Computed values

With HSE06+D3, we obtain for C4Cl6Ge2O4Ru [P2_1/c, no. 14] a calculated Eg^dir of 4.431 eV.

With evGW@r2SCAN, we obtain for Sc2Si4O11 [P-1, no. 2] a calculated Eg^dir of 8.286 eV.

With evGW0@r2SCAN, we obtain for CsPbSiO3F [P-6m2, no. 187] a calculated Eg^dir of 5.596 eV.

With PBEsol, we obtain for calcium metatantalate [P4/mmm, no. 123] a calculated Eg^dir of 2.697 eV.

With DD-PBE0, we obtain for C2H2N6O4 [P2_1/c, no. 14] (at p = 2 GPa) a calculated Eg^dir of 6.477 eV.

With HSE06+D3(BJ), we obtain for In3Ga5Se5S3 [P3m1, no. 156] (+1.5% biaxial (0001) strain at constant perpendicular cell length) a calculated Eg^dir of 1.403 eV.

Calculations on MgHg3S4 [R3m, no. 160] (+2.4% biaxial (0001) strain at constant perpendicular cell length) with GW (G0W0 from r2SCAN) yield a calculated Eg^dir of 0.637 eV.

Calculations on CsGeO6Cl [P312] (+1.6% uniaxial strain along [11-20], other dimensions held) with r2SCAN yield a calculated Eg^dir of 2.435 eV.

With HSE06, we obtain for Ga6As5Sb [P3m1, no. 156] a calculated Eg^dir of 0.513 eV.

Calculations on C4H20B4Cl2P2O6 [P-1, no. 2] with LC-ωPBE yield a calculated Eg^dir of 11.19 eV.

Calculations on Ge3PO4F3 [P1, no. 1] with HLE16 yield a calculated Eg^dir of 5.523 eV.

Calculations on BeMg3S4 [I-42m, no. 121] with B3LYP yield a calculated Eg^dir of 5.105 eV.

Calculations on zinc polonide [P6_3mc, no. 186] with B3PW91 yield a calculated Eg^dir of 0.720 eV and an energy relative to zinc blende of 6.38 meV/atom.

Calculations on Ga3In4As4Sb3 [R3m] (at 2 GPa) with r2SCAN yield a calculated Eg^dir of 0.275 eV.

Calculations on chalcostibite copper antimony disulfide (at p = 4.5 GPa) with r2SCANh yield a calculated Eg^dir of 1.875 eV. Experimentally, CuSbS2 (Pnma) at ambient pressure has a smallest direct gap of 1.45 eV (powder, diffuse reflectance).

Calculations on C6Cl6 [P21/c] (-0.5% biaxial strain in the (100) plane) with HSE06+D3 yield a calculated Eg^dir of 4.641 eV, a strain energy Es of 0.100 meV/atom and a mean in-plane stress σ∥ (positive = tensile) of -0.040 GPa.

Calculations on C11H20N2O3 [P1, no. 1] (at p = 4 GPa) with HSE06+D3(BJ) yield a calculated Eg^dir of 6.395 eV.

With HSE06, we obtain for Ag6AsPO8 [R3, no. 146] ((10-10)-plane biaxial strain: -3%) a calculated Eg^dir of 1.661 eV.

With HSE12s, we obtain for C7H6N4Se3 [P-1, no. 2] (fixed C7H6N4S3 cell) a calculated Eg^dir of 2.206 eV and a mh* (harmonic average over directions) of 2.580 m_e.

Calculations on Bi3GaS3Te3 [Pm] (+2.4% biaxial strain in the (001) plane) with LDA yield a calculated Eg^dir of 0.523 eV.

Calculations on Ag2GeSSe2 [Cmc2_1, no. 36] with HSE06 yield a calculated Eg^dir of 1.396 eV.

With HSE06, we obtain for PbZnSe2 [Pmmn, no. 59] (remark: doubtful: the k-points may have missed a band edge, or a crossing of bands) a calculated Eg^dir of 1.173 eV.

With r2SCAN, we obtain for perovskite rubidium calcium hydride ((001)-plane biaxial strain: +2.4%) a calculated Eg^dir of 3.767 eV.

With PBEsol, we obtain for Fr3YLu2S6 [C2/m, no. 12] (at p = 4 GPa) a calculated Eg^dir of 2.145 eV.

Calculations on Al8N2AsP3Sb2 [C2, no. 5] with LDA yield a calculated Eg^dir of 0.875 eV.

With GW (G0W0 from r2SCAN), we obtain for Ge2SeTe [Cm, no. 8] ((001)-plane biaxial strain: +3%) a calculated Eg^dir of 0.987 eV.

Calculations on Li2InGaSe4 [I-42m, no. 121] with DD-RSH-CAM yield a calculated Eg^dir of 2.003 eV.

Calculations on MgAg2SiTe4 [I-42m, no. 121] with M08-SO yield a calculated Eg^dir of 3.009 eV.

Calculations on C6H3Cl2NO2 [P21/m] (at 2 GPa) with PBEsol+D3 yield a calculated Eg^dir of 2.197 eV.

With TASK, we obtain for Ba2Ca2Zn2AsPBi2 [Cm, no. 8] (at p = 4.5 GPa) a calculated Eg^dir of 1.122 eV.

Calculations on rock-salt lanthanum nitride with MS-B86bl (remark: doubtful: the gap is so narrow that the bands may be crossed or inverted) yield a calculated Eg^dir of 0.086 eV.

Calculations on MgZnNa4Si2Se8 [Amm2, no. 38] (at p = 1 GPa) with LDA+U yield a calculated Eg^dir of 1.040 eV.